compound, space group, case, theory, remark, result, lab value
InTiF5, #44, -, PBEsol, -, lowest optical phonon frequency at Γ (imaginary shown as negative) 20.58 cm⁻¹; average ε∞ 3.053; static refractive index n(0) averaged over directions 1.747, -
Ir (iridium), -, +0.8% uniaxial strain along [110], vdW-DF-cx, -, volume 14.3 A^3/atom, unstrained Ir (Fm-3m): volume = 14.15 Å³/atom (diffraction)
BaWSe4, I41/a, -, GW (G0W0@r2SCAN), -, theoretical Eg^dir 2.221 eV, -
TiSi5C6, #156, -, PET-OMat-S (machine-learned potential), -, K0 195 GPa, -
CaAl2P2, #166, -, PBEsol, doubtful: the gap is so narrow that the bands may be crossed or inverted, theoretical Eg^dir 1.593 eV, -
BaIr2Pd, #160, -, PBEsol, -, volume 22.7 A^3/atom, -
ordered LuGaSi0.5Ge1.5O7, #12, -, PBEsol, -, harmonic mean of the directional hole effective masses 1.411 m₀; modulus of rigidity (Hill average) 70.91 GPa; E_VRH 192.2 GPa; Γ-point frequency of the computational cell's topmost phonon branch 861.0 cm⁻¹; isotropic Poisson ratio (VRH) 0.355; longitudinal wave velocity of the polycrystalline aggregate 6.595 km/s, -
TiPdAg2, Pmmn, -, mBEEF, doubtful: it includes the strain energy of another functional's geometry, formation energy from the elements -0.24 eV/atom, -
ScCuSnS3, P21/m, -, PET-OMAD-S (machine-learned potential), -, K0 49 GPa, -
BaSrAuBi, #216, -, r2SCAN, -, volume 34.1 A^3/atom, -
TaRu2Si, P4/mmm, -, RPA@r2SCAN, -, formation energy from the elements -0.50 eV/atom, -
ScNbO4 (scandium niobate), #12, -, EV93, -, harmonic mean of the directional hole effective masses 6.268 m₀, -
Co2Si (dicobalt silicide), #225, "+2% biaxial strain in the (001) plane, other dimensions held", OFR2, -, "near-Fermi-level density of states (DOS, window half-width ≈ 0.2 eV) 1.419 states/eV per atom; mean Fermi speed 2.984 10⁵ m/s; spin polarization ratio near the Fermi energy -36.53 %; maximum local spin moment 0.240 μ_B; total energy per atom referenced to zero strain 11.84 meV atom⁻¹; half-trace of the in-plane stress tensor (compression negative) 8.425 GPa", -
Hf2N2S, #71, -, MACE-MPA-0 (machine-learned potential), -, formation energy from the elements -1.79 eV/atom, -
GaSb2BP4, #6, -, GW (G0W0@HSE06), -, theoretical bandgap energy 1.65 eV, -
BGaAl3As5, Imm2, -, LDA, -, volume 20.4 A^3/atom, -